Computed values

crystal & symmetry & system & experimental value & method & remark & result \\
\hline
hexagonal AlZr$_{6}$SiC$_{4}$ & P-6m2 & - & - & DFT (LDA) & - & mean density of states in a window of roughly ±0.4 eV centred on E$_{F}$ 0.294 states/eV per atom \\
AgInSn & Cm & +1% biaxial strain in the (010) plane & - & revPBE & doubtful & mean magnitude of the group velocity on the Fermi surface 9.986 10⁵ m/s \\
anatase-type SnO2 & I41/amd & - & SnO2 (P42/mnm): static permittivity = 9 (ceramic) & DFT-PBEsol & - & static k value 10 \\
rhombohedral IrRuSi$_{4}$ & R-3m & - & - & MACE-MPA-0 (machine-learned potential) & doubtful: it relaxed to a cell whose proportions differ from the given one's by over 8% & elastic stiffness coefficient c$_{11}$ 214.6 GPa; elastic stiffness coefficient c$_{12}$ 167.5 GPa; elastic stiffness coefficient c$_{13}$ 154.5 GPa; elastic stiffness coefficient c$_{33}$ 214.4 GPa; elastic stiffness coefficient c$_{44}$ 7.07 GPa \\
face-centered cubic silver & - & - & volume = 17.06 Å³/atom (diffraction) & DFT-PBE & - & V/N 18 Å³/atom \\
layered perovskite TiLaLiO$_{4}$ & - & biaxially strained by -2.25% in the (001) plane, cell otherwise fixed & - & DFT-HSE06 & - & theoretical energy gap 4.0 eV \\
ε-gallium telluride & - & - & GaTe (monoclinic, C2/m): density = 5.44 g/cm³ & PBE+D3(BJ) & - & density 5.498 g/cc; average nearest-neighbor distance 2.563 Å; lattice parameter along the a axis 4.080 Å; c lattice constant 16.54 Å; ⟨d$_{NN}$⟩ (Te site, 3-fold coordination) 2.680 Å \\
monoclinic PtIrSi$_{2}$ & P2$_{1}$/m & biaxially strained by +1.5% in the (100) plane, cell otherwise fixed & - & PET-MAD-S 1.6 (machine-learned potential) & - & strain energy 7.715 meV atom⁻¹; mean biaxial stress (tension positive) 5.428 GPa \\
cubic AgW & Pm-3m & - & - & PET-OMat-S (machine-learned potential) & - & V/N 17 Å³/atom \\
orthorhombic BiSnCuAg & Pmm2 & - & - & WC & - & mean density of states in a window of roughly ±0.2 eV centred on E$_{F}$ 0.423 states/eV per atom \\
orthorhombic SnPbSTe & Pmm2 & +3% (001) biaxial strain & - & DFT-r2SCAN & - & lattice parameter along the a axis 4.441 Å; b 6.394 Å; c lattice constant 4.576 Å; density 6.205 g/cc; average nearest-neighbor distance 2.960 Å; shortest Pb–neighbor distance in the first coordination shell 3.178 Å \\
rhombohedral GaBNP & R3m & - & - & PBE+D3(BJ) & - & lowest zone-center optical phonon frequency (negative if imaginary) 171.7 cm^-1 \\